DFT results

## (0 1 0) ordered Ge₀.₅Si₀.₅O₂ surface (space group P2₁/c), 8.6 Å thick film
vdW-DF-cx results
IP: 8.57 eV

## (11-20) hexagonal close-packed rhenium surface, 6.9 Å thick film
PET-MAD-S 1.6 (machine-learned potential) results
E_surf: 3.63 J m⁻²

## Al₃IrNiPt (space group P4mm), neutral aluminum monovacancy (VAl) (next to 6 Al, 4 Ir and 4 Ni), 24-atom simulation cell
r2SCAN results
density of electronic states g(E) within roughly 0.4 eV on either side of the Fermi level: 0.369 states/eV per atom

## orthorhombic germanium selenide, two-dimensional crystal, 2 monolayers
LDA results
calculated energy band gap: 0.97 eV
lab value: GeSe (Pnma): band gap 1.26 eV (nanostructure, 4 layers, diffuse reflectance)